Calculated properties

[r²SCANh] chalcopyrite CuInS2 in I-42d: calculated lowest direct bandgap = 1.09 eV [experiment: band gap 1.5 eV (chalcopyrite, 298 K)]
[r²SCAN+D3] rock-salt BaSe in Fm-3m: average volume per atom = 36 A^3/atom [experiment: volume 35.94 Å³/atom (diffraction)]
[vdW-DF3-opt2] monoclinic AsRb3S11Ta2 in No. 9: average volume per atom = 25 A^3/atom [experiment: volume 25.67 Å³/atom (100 K, diffraction)]
[DFT (r2SCAN)] antifluorite Mg2Si: isotropic shear modulus = 51.8 GPa, E_iso = 120 GPa, isotropic Poisson's ratio = 0.161, C11 = 130 GPa, C12 = 23.9 GPa, C13 = 23.9 GPa [experiment: shear modulus 47.6 GPa (Voigt average from measured stiffnesses), Young's modulus 120 GPa (antifluorite), Poisson's ratio 0.18, C11 121 GPa (300 K), C12 22 GPa (single crystal, 298 K, adiabatic)]
[G0W0 from r²SCAN] wurtzite ZnS in P63mc, on the r2SCAN structure: calculated band gap = 3.8 eV [experiment: band gap 3.91 eV (2H, 2 K, gap at Gamma)]
[DFT (PBE)] monoclinic NiP2 in No. 15: unit-cell parameter a = 6.520 Å, lattice parameter b = 5.609 Å, c lattice constant = 5.627 Å, unit cell parameter beta = 119.47 degrees [experiment: a = 6.374, b = 5.616, c = 5.629 Å (single crystal, 100 K, single-crystal X-ray diffraction, on the paper's own axes)]
[PBE0] B3 AlAs: average volume per atom = 23 A^3/atom [experiment: volume 22.67 Å³/atom (diffraction)]
[rVV10] MoI2 in Cmce: average volume per atom = 35 A^3/atom [experiment: volume 34.64 Å³/atom (diffraction)]